Simulation summary

We ran MACE-MPA-0 (machine-learned potential) on tetragonal intermetallic SrYGa in #129 and found that its volume is 32.4 Å³ per atom.
Measurements on Co (P63/mmc) find a volume of 11.07 Å³/atom (diffraction). We ran EAM (force field) on α-Co in #194 and found that its volume is 11.1 Å³ per atom.
We ran r2SCAN+rVV10 on orthorhombic intermetallic YCo₄Sn in #65 and found that its volume is 15.6 Å³ per atom.
We ran PBEsol on monoclinic calcium oxide CaO₂ in #15 and found that its volume is 12.4 Å³ per atom.
When tetragonal GeSi₄C₄Sn in #82 (+0.75% axial strain in the [001] direction) is calculated with PBEsol, the volume is 13.1 Å³ per atom.
When hexagonal scandium cobalt aluminum germanide Sc₃CoAl₃Ge₂ in #189 ((10-10) biaxial strain, ε = +0.5%) is calculated with SevenNet-l3i5 (machine-learned potential), the volume is 17.1 Å³ per atom.
When rhombohedral cadmium zinc sulfide Cd₃ZnS₄ in #160 is calculated with MACE-MPA-0 (machine-learned potential), the volume is 24.7 Å³ per atom.
We ran HSE06 on cubic intermetallic Fe₇Mn in #229 and found that its volume is 12.9 Å³ per atom.
We ran PET-OMAD-S (machine-learned potential) on ZrSn3O8 in Immm and found that its volume is 12.3 Å³ per atom.
When tetragonal BeCu₂GeS₄ in #121 is calculated with HSE06, the volume is 17.3 Å³ per atom.
When RbCdClBr2 in P21/m (-0.75% biaxial strain in the (001) plane) is calculated with r2SCAN, the volume is 32.4 Å³ per atom.
We ran vdW-DF-cx on Ga2S2Te in Cc and found that its volume is 25.0 Å³ per atom.
When rhombohedral Zn₄S₃Te in #160 (-3% axial strain in the [0001] direction) is calculated with HSE06, the volume is 21.7 Å³ per atom.
When tetragonal titanium tin oxide TiSnO₄ in #119 ((001) biaxial strain, ε = +1.5%) is calculated with PBEsol, the volume is 12.8 Å³ per atom.
We ran revTPSS on TiNbRu2 in P4/mmm and found that its volume is 15.0 Å³ per atom.
As measured, AlPO4 (P3121) has a volume of 12.86 Å³/atom (diffraction). When β-cristobalite AlPO4 in F-43m is calculated with BLYP, the volume is 18.1 Å³ per atom.
We ran MACE-MPA-0 (machine-learned potential) on monoclinic manganese iron cobalt arsenide Mn₂FeCoAs₈ in #12 and found that its volume is 15.7 Å³ per atom.
Measurements on Cu3N (Pm-3m) find a volume of 13.87 Å³/atom (diffraction). When cubic Cu₃N is calculated with HSE06, the volume is 13.9 Å³ per atom.
We ran PET-OMat-S (machine-learned potential) on Sr2MoWO8 in I-4 and found that its volume is 15.2 Å³ per atom.
Measurements on LaTaO4 (Cmc21) find a volume of 13.61 Å³/atom (diffraction). We ran r2SCANh+SOC on LaTaO4 in I41/a and found that its volume is 14.1 Å³ per atom.
We ran LDA on trigonal magnesium zinc oxide Mg₃ZnO₄ in #156 ((0001) biaxial strain, ε = +0.75%) and found that its volume is 11.7 Å³ per atom.
When Yb2AgRu3Si4 in C222 is calculated with PET-OMat-S (machine-learned potential), the volume is 16.7 Å³ per atom.
We ran r2SCAN+rVV10 on tetragonal intermetallic NbRuMo₂ in #123 and found that its volume is 15.7 Å³ per atom.
We ran r2SCAN on KAg2AlF6 in Fm-3m and found that its volume is 14.6 Å³ per atom.
We ran PET-OMAD-S (machine-learned potential) on cubic intermetallic ZrW in #227 and found that its volume is 17.9 Å³ per atom.
When unstrained ZnO (P63mc) is measured, the volume is 11.90 Å³/atom (293 K, diffraction). When wurtzite ZnO in #186 ((10-10) biaxial strain, ε = -1.5%) is calculated with AM05, the volume is 11.8 Å³ per atom.
We ran MACE-MPA-0 (machine-learned potential) on orthorhombic TiW₃CN₃ in #38 and found that its volume is 9.9 Å³ per atom.
When monoclinic intermetallic ZnInAl₃ in #8 is calculated with PET-OMAD-S (machine-learned potential) (remark: doubtful), the volume is 19.1 Å³ per atom.
When AgPdP in F-43m is calculated with vdW-DF-cx, the volume is 16.7 Å³ per atom.
When Nb4Ir4Ga2BiSb in I-4 is calculated with PBEsol, the volume is 18.9 Å³ per atom.
We ran r2SCAN on monoclinic AlGa₃N₃As in #8 and found that its volume is 13.7 Å³ per atom.
When B2 TiCo ((110) biaxial strain, ε = +3%) is calculated with MEAM (force field), the volume is 13.0 Å³ per atom.